Calculated properties

With r²SCAN, we obtain for Cu2CdSiS4 [I-42m] a cell volume per atom of 19.1 Å^3/atom. Experiment gives Cu2CdSiS4 (Pmn21) a volume of 19.24 Å³/atom (diffraction). Calculations on Ta3O6N [Cm] with r2SCAN+rVV10 yield a cell volume per atom of 13.7 Å^3/atom. Calculations on Zn4(P2S6)3 [C2/m] with HSE06+D3 yield a cell volume per atom of 21.5 Å^3/atom. In the lab, it shows a volume of 22.62 Å³/atom (diffraction). Calculations on Y6Ir5 [Immm] with r²SCAN yield a cell volume per atom of 22.5 Å^3/atom.